With r²SCAN+rVV10, we obtain for the magnesium cadmium telluride MgCd2Te3 [Cc, #9] (temperature: 300) a highest principal lattice thermal conductivity (LTC) at room temperature from an r2SCAN phonon BTE calculation of 3.84 W m-1 K-1, an isotopically pure average lattice thermal conductivity at room temperature (r2SCAN, BTE) of 3.55 W m-1 K-1, a τ_4ph⁻¹/τ_tot⁻¹ for heat-carrying modes (r2SCAN-BTE, T = 300 K) of 23.6 %, a phonon mean-free-path at a normalised accumulated thermal conductivity of 0.5 at room temperature (Peierls–Boltzmann equation, r²SCAN) of 163.3 nm, a r2SCAN-BTE κ_l ∥ a at room temperature of 3.60 W m-1 K-1 and a b-axis lattice thermal conductivity at room temperature from the Boltzmann transport equation with r2SCAN of 3.40 W m-1 K-1. Calculations on CuPt-ordered GaAs0.5P0.5 with r2SCAN meta-GGA yield a highest principal lattice thermal conductivity (LTC) at room temperature from an r2SCAN phonon BTE calculation of 43.44 W m-1 K-1 and a relative increase in r²SCAN κ_lat at room temperature on removing phonon-isotope scattering of 2.86 %. With r2SCAN meta-GGA, we obtain for the hafnium nickel germanide Hf2NiGe [P21/m, #11] an imaginary part of the interband dielectric function averaged over 800–2500 nm of 34.3, an average C_abs/V of a small sphere in water (λ = 700–1350 nm) of 6.9 μm² per μm³ and an average C_abs/V of a small sphere in water (λ = 400–700 nm) of 18.1 μm² per μm³. With Boltzmann equation in the hybrid HSE06, we obtain for the titanium vanadium oxide Ti2VO5 [C2/c, #15] (temperature: 300) a mean relative phonon linewidth at room temperature (BTE, HSE06) of 2.15 % and a coherence fraction κ_C/κ_L at room temperature (HSE06, BTE) of 7.08 %. Calculations on alpha-Ga4GeO8 with HSE06 hybrid DFT yield a theoretical band gap of 4.2 eV. Calculations on thallium borohydride [F-43m, #216] with r²SCAN0, of the electrons alone, at long wavelengths yield a refractive index anisotropy (Δn) of 0.000 and an index of refraction of 1.815. With DFT (PBEsol), we obtain for intermetallic Sr2Rh12Sn7 [P-6, #174] (wavelength: 633, thickness: 10) a lowest principal plasma energy of 1.43 eV, a plasma frequency anisotropy ω_p,mid/ω_p,max along the principal axes of 0.60, a reflectivity R(λ = 633 nm) of 59 %, a plasmonic quality factor −ε_1/ε_2 at 633 nm of 0.27, a CIELAB lightness of 80 and a redness (a*) of 0.00. With Boltzmann equation in r²SCAN+D4, we obtain for Ge2Se3 [R-3m] (remark: without scattering by electrons; metallic, and in good metals electrons carry most of the heat; the lattice part leaves out scattering by electrons, so may be too high) an average κ_L at room temperature (BTE, r2SCAN) of 2.77 W m-1 K-1, a lattice thermal conductivity along the least conductive direction at room temperature (BTE, r2SCAN) of 0.68 W m-1 K-1 and a κ_L,max/κ_L,min (r2SCAN+vdW, 300 K) of 5.62. Calculations on the (211) face of lanthanum oxide La4O [Pm-3m, #221] with r²SCAN+rVV10 yield an E_surf of 0.9 J m-2. With r²SCAN+DMFT at 600 K with no U on the anions, paramagnetic, at long wavelengths, we obtain for SnCrAsO6 [P42nm, #102] a n(ω→0) from DMFT of 2.232. Calculations on CuGe2As3 [Cc, #9] (compare: mixture) with PBEsol against the same mixture relaxed again yield a ΔE vs. competing-phase mixture (PBEsol) of 6 meV/atom. Calculations on SnGa4Sb2Te [I-42m, #121] with r2SCAN meta-GGA yield a shear modulus G of 30 GPa and a Young modulus of 75 GPa. With r2SCAN meta-GGA, we obtain for ordered Ga0.5Al0.5Sb [P-4m2, #115] a ρ of 4.84 g/cm3, an energy above the lowest-energy combination of other phases of 3 meV/atom and a crystal binding energy relative to isolated atoms of 3.13 eV per atom. Calculations on ordered ZnSe0.25S0.75 [R3m, #160] with r²SCAN+rVV10 yield a highest principal lattice thermal conductivity (LTC) at room temperature from an r2SCAN phonon BTE calculation of 19.77 W m-1 K-1. Calculations on Sc6GeS3 [C2/m, #12] with r2SCAN meta-GGA yield a ρ of 3.52 g/cm3, an energy above the lowest-energy combination of other phases of 97 meV/atom, a crystal binding energy relative to isolated atoms of 5.11 eV per atom and a density of states at the Fermi level of 0.63 per eV per atom. Calculations on lutetium stannate [Fd-3m, #227] with r²SCANh yield an average volume per atom of 12 Å³ per atom. Calculations on the potassium aluminum telluride KAlTe2 [I4/mcm, #140] with r2SCAN meta-GGA yield a r2SCAN-BTE κ_l ∥ a at room temperature of 0.84 W m-1 K-1, a b-axis lattice thermal conductivity at room temperature from the Boltzmann transport equation with r2SCAN of 0.84 W m-1 K-1, a lattice thermal conductivity along the c axis at room temperature (BTE, r2SCAN) of 3.84 W m-1 K-1, a phonon mean-free-path at a normalised accumulated thermal conductivity of 0.5 at room temperature (Peierls–Boltzmann equation, r²SCAN) of 10.8 nm, an isotopically pure average lattice thermal conductivity at room temperature (r2SCAN, BTE) of 1.86 W m-1 K-1 and a τ_4ph⁻¹/τ_tot⁻¹ for heat-carrying modes (r2SCAN-BTE, T = 300 K) of 23.1 %. Calculations on Ba3W2O9 [R-3c] with HSE06 hybrid DFT yield a theoretical minimum direct band gap of 5.18 eV, a theoretical E_gap with SO coupling of 5.09 eV, a ρ of 7.31 g/cm3 and an energy above the lowest-energy combination of other phases of 11 meV/atom. With an index that was given by hand, we obtain for Mg2FeAlPO3 [P4/nmm] (gap: HSE06) (remark: with an index that was given by hand) a mask-induced best-focus difference between two pitches of 11.5 nm, a thickness needed to block 193 nm light to OD 3 of 92 nm, a dense-line contrast of the mask of 99.9 %, a refractive index n of the film at 193 nm of 3.50 and a thin-film extinction coefficient (k) at λ = 193 nm of 1.07. With HSE06 hybrid DFT, we obtain for α-gadolinium molybdate a theoretical minimum direct band gap of 4.70 eV and a theoretical E_gap with SO coupling of 4.69 eV. Calculations on the holmium sulfide Ho7S8 [Fm-3m, #225] with linear response in r²SCAN yield an EPC constant λ of 0.41. Calculations on TmCo2Ga3 [P6/mmm] with r2SCAN meta-GGA yield a ρ of 9.07 g/cm3, an energy above the lowest-energy combination of other phases of 29 meV/atom and a density of states at the Fermi level of 0.45 per eV per atom. Calculations on the cadmium beryllium telluride Cd3BeTe4 [P-43m, #215] with r²SCAN+rVV10 yield a ρ of 5.69 g/cm3, an energy above the lowest-energy combination of other phases of 29 meV/atom and a crystal binding energy relative to isolated atoms of 2.69 eV per atom. With revTPSS, we obtain for intermetallic Ta6MoFe [I4/mmm, #139] an enthalpy of formation of -0.1 eV per atom. With a model fitted to full electron-phonon transport (PBEsol, on bands fitted to HSE06's, with spin-orbit coupling), we obtain for ReO3-type HfCaF6 a maximum p-type power factor (direction-averaged, from a model fitted to full matrix elements) of 2.7 μW/(cm K²). Calculations on Al6C3N2 [R-3m, #166] with r2SCAN meta-GGA yield an average volume per atom of 11 Å³ per atom. In experiments on it, the volume is 11.08 Å³/atom (diffraction). Calculations on monoclinic zinc metasilicate pyroxene with Boltzmann equation in r²SCAN yield a Wigner coherence term as a fraction of the total lattice thermal conductivity at room temperature (r2SCAN, Boltzmann transport) of 15.84 %, a lattice thermal conductivity anisotropy ratio κ_max/κ_min at room temperature (BTE, r2SCAN) of 2.56, a smallest principal value of the lattice thermal conductivity tensor at room temperature calculated with the r²SCAN functional of 2.33 W m-1 K-1, an average phonon broadening relative to mode frequency at room temperature from the BTE with the r2SCAN functional of 2.96 % and an average κ_L at room temperature (BTE, r2SCAN) of 3.56 W m-1 K-1. Calculations on the radium tungsten oxide RaW3O10 [P21/c, #14] with r²SCANh yield a theoretical band gap of 4.2 eV. With HSE06 hybrid DFT, we obtain for the silver cadmium oxide AgCdO2 [P-1, #2] a theoretical minimum direct band gap of 1.94 eV, a theoretical E_gap with SO coupling of 1.46 eV, a ρ of 7.24 g/cm3 and an energy above the lowest-energy combination of other phases of 92 meV/atom. With r2SCAN meta-GGA, we obtain for the titanium tin oxide Ti6Sn2O [I4/mmm, #139] a bandwidth of hyperbolic dispersion of 0.00 eV, a C* value in CIELAB colour space of 6, a CIELAB lightness of 76.6, a redness (a*) of 1, a b* color value (+ yellow, − blue) of 6 and a lowest principal plasma energy of 1.73 eV. Calculations on KZn2BO3Cl2 [R32, #155] with r2SCAN meta-GGA yield an average volume per atom of 21 Å³ per atom. Calculations on the calcium platinum oxide CaPtO3 [Cmcm, #63] with r²SCAN, averaged at 300 K, over all directions yield a mean hole effective mass m_h* of 2.54 m_0.